{"formula": "Hf3CN2", "sg": "C2/m", "xc": "DFT (r2SCAN)", "lattice constant a [Å]": 16.72, "b [Å]": 3.220, "c-axis length [Å]": 5.581, "density [g/cm^3]": 13.49, "average distance from each atom to its closest neighbor [Å]": 2.259, "lattice parameter β (conventional cell) [deg]": 109.5}
{"formula": "Ba2OTe", "sg": "P3m1", "case": "at 4.5 GPa", "xc": "DFT-PBE", "lattice constant a [Å]": 4.379, "c-axis length [Å]": 8.386, "density [g/cm^3]": 4.987, "average distance from each atom to its closest neighbor [Å]": 2.713, "smallest first-neighbour distance of tellurium [Å]": 3.168, "d_max from Te to its first coordination shell [Å]": 3.200}
{"formula": "Ba3SmCrTe6", "sg": "R-3c", "xc": "DFT-PBE", "lattice constant a [Å]": 13.36, "c-axis length [Å]": 15.27}
{"formula": "ScInAlN3", "sg": "C2/m", "case": "-1.2% (100) biaxial strain", "xc": "DFT (LDA)", "lattice constant a [Å]": 13.52, "b [Å]": 3.105, "c-axis length [Å]": 6.133, "density [g/cm^3]": 6.048, "average distance from each atom to its closest neighbor [Å]": 2.104, "smallest first-neighbour distance of nitrogen [Å]": 2.036}
{"formula": "MgCo4O5", "sg": "P3m1", "xc": "PBE+U", "lattice constant a [Å]": 3.285, "c-axis length [Å]": 26.18}
{"formula": "Hf5C2N3", "sg": "I4/mmm", "xc": "DFT-PBEsol", "lattice constant a [Å]": 3.208, "c-axis length [Å]": 22.72, "density [g/cm^3]": 13.62, "average distance from each atom to its closest neighbor [Å]": 2.241}
{"formula": "C3Si2", "sg": "R3m", "xc": "DFT-PBEsol", "lattice constant a [Å]": 2.990, "c-axis length [Å]": 37.52, "density [g/cm^3]": 3.162, "average distance from each atom to its closest neighbor [Å]": 1.732, "smallest first-neighbour distance of carbon [Å]": 1.532, "d_max from C to its first coordination shell [Å]": 1.884}
{"formula": "Bi2TeI", "sg": "R-3m", "expt.": "a = 4.38 Å (XRD)", "xc": "PBE+D3(BJ)", "lattice constant a [Å]": 4.395, "c-axis length [Å]": 52.52, "density [g/cm^3]": 7.627, "average distance from each atom to its closest neighbor [Å]": 3.107, "smallest first-neighbour distance of iodine [Å]": 3.278, "d_max from I to its first coordination shell [Å]": 3.278}
{"formula": "GaAl2Sb3", "sg": "P3m1", "xc": "DFT-PBEsol", "lattice constant a [Å]": 4.350, "c-axis length [Å]": 10.65, "density [g/cm^3]": 4.653, "average distance from each atom to its closest neighbor [Å]": 2.659, "smallest first-neighbour distance of aluminum [Å]": 2.664, "d_max from Al to its first coordination shell [Å]": 2.673}
{"formula": "Sc3In2AlN6", "sg": "P3m1", "xc": "DFT-PBEsol", "lattice constant a [Å]": 3.163, "c-axis length [Å]": 15.47, "density [g/cm^3]": 5.889, "average distance from each atom to its closest neighbor [Å]": 2.218, "smallest first-neighbour distance of nitrogen [Å]": 2.126, "d_max from N to its first coordination shell [Å]": 2.320}
{"formula": "AlB3N4", "sg": "P-43m", "case": "under uniaxial strain of +1.5% in the [111] direction", "xc": "DFT-PBE", "lattice constant a [Å]": 3.854, "density [g/cm^3]": 3.350, "average distance from each atom to its closest neighbor [Å]": 1.645, "smallest first-neighbour distance of aluminum [Å]": 1.789, "d_max from Al to its first coordination shell [Å]": 1.799, "avg. transverse strain εT [%]": -0.209}
{"formula": "RuCo2Ni2Si10", "sg": "R3m", "case": "-1.5% uniaxial strain along [1-100]", "xc": "DFT-PBEsol", "lattice constant a [Å]": 3.746, "c-axis length [Å]": 47.72, "density [g/cm^3]": 5.244, "average distance from each atom to its closest neighbor [Å]": 2.297, "smallest first-neighbour distance of cobalt [Å]": 2.260, "d_max from Co to its first coordination shell [Å]": 2.334}
{"formula": "TiSnS4", "sg": "P-3m1", "xc": "PBE+D3(BJ)", "lattice constant a [Å]": 3.530, "c-axis length [Å]": 11.33, "density [g/cm^3]": 4.005, "average distance from each atom to its closest neighbor [Å]": 2.497, "smallest first-neighbour distance of tin [Å]": 2.544, "d_max from Sn to its first coordination shell [Å]": 2.544}
{"formula": "SnSiGe2", "sg": "Pmm2", "case": "at 4 GPa", "xc": "DFT-PBE", "lattice constant a [Å]": 4.074, "b [Å]": 4.111, "c-axis length [Å]": 5.799, "density [g/cm^3]": 4.993, "average distance from each atom to its closest neighbor [Å]": 2.468, "smallest first-neighbour distance of germanium [Å]": 2.425}
{"formula": "Ta4RuS8", "sg": "P-3m1", "case": "+1.5% (0001) biaxial strain", "xc": "PBE+D3(BJ)", "lattice constant a [Å]": 3.374, "c-axis length [Å]": 23.38, "density [g/cm^3]": 7.792, "average distance from each atom to its closest neighbor [Å]": 2.460, "smallest first-neighbour distance of ruthenium [Å]": 2.386, "d_max from Ru to its first coordination shell [Å]": 2.386}
{"formula": "Na2NiCl4", "sg": "I4_1/amd", "case": "ferromagnetic (001) planes stacked antiferromagnetically", "xc": "DFT-PBEsol", "lattice constant a [Å]": 7.775, "c-axis length [Å]": 10.45, "density [g/cm^3]": 2.592, "average distance from each atom to its closest neighbor [Å]": 2.386}
{"formula": "coesite (SiO2)", "sg": "C2/c", "expt.": "a = 7.146, b = 12.392, c = 7.178 Å (single crystal, single-crystal X-ray diffraction, on the paper's own axes), density 2270 kg/m³, or 2.27 g/cm³ (α tridymite)", "xc": "DFT (r2SCAN)", "lattice constant a [Å]": 7.150, "b [Å]": 12.40, "c-axis length [Å]": 7.138, "density [g/cm^3]": 2.899, "average distance from each atom to its closest neighbor [Å]": 1.611, "lattice parameter β (conventional cell) [deg]": 119.5}
{"formula": "BaSrZr2O6", "sg": "P4/mmm", "case": "+3% (001) biaxial strain", "xc": "DFT (r2SCAN)", "lattice constant a [Å]": 4.304, "c-axis length [Å]": 8.244, "density [g/cm^3]": 5.475, "average distance from each atom to its closest neighbor [Å]": 2.276, "smallest first-neighbour distance of oxygen [Å]": 2.037, "d_max from O to its first coordination shell [Å]": 2.152}
{"formula": "ordered Sn0.6Ge0.2Si0.2", "sg": "R3m", "xc": "DFT-PBE", "lattice constant a [Å]": 4.421, "c-axis length [Å]": 53.98, "density [g/cm^3]": 4.982, "average distance from each atom to its closest neighbor [Å]": 2.633, "smallest first-neighbour distance of tin [Å]": 2.634, "d_max from Sn to its first coordination shell [Å]": 2.888}
{"formula": "In5AlN6", "sg": "P-4m2", "case": "+0.75% (001) biaxial strain", "xc": "DFT (r2SCAN)", "lattice constant a [Å]": 3.479, "c-axis length [Å]": 14.59, "density [g/cm^3]": 6.441, "average distance from each atom to its closest neighbor [Å]": 2.108, "smallest first-neighbour distance of nitrogen [Å]": 1.955, "d_max from N to its first coordination shell [Å]": 2.166}
{"formula": "Hg5S3SeTe", "sg": "Imm2", "case": "at 8 GPa", "xc": "DFT-PBE", "lattice constant a [Å]": 4.233, "b [Å]": 4.233, "c-axis length [Å]": 29.02, "density [g/cm^3]": 8.339, "average distance from each atom to its closest neighbor [Å]": 2.538, "average distance from the Hg site to its 4 nearest neighbors [Å]": 2.569}
{"formula": "Zn4CrAlO7", "sg": "P6_3/mmc", "xc": "PBE+U", "lattice constant a [Å]": 3.210, "c-axis length [Å]": 33.15}
{"formula": "CuBiO2", "sg": "P4mm", "xc": "DFT-PBEsol", "lattice constant a [Å]": 4.020, "c-axis length [Å]": 3.459, "density [g/cm^3]": 9.045, "average distance from each atom to its closest neighbor [Å]": 2.104}
{"formula": "Hf3Zr3Al6C10", "sg": "P3m1", "case": "+4.5% biaxial strain in the (11-20) plane", "xc": "DFT (r2SCAN)", "lattice constant a [Å]": 3.430, "c-axis length [Å]": 28.72, "density [g/cm^3]": 6.398, "average distance from each atom to its closest neighbor [Å]": 2.161, "smallest first-neighbour distance of zirconium [Å]": 2.322, "d_max from Zr to its first coordination shell [Å]": 2.662}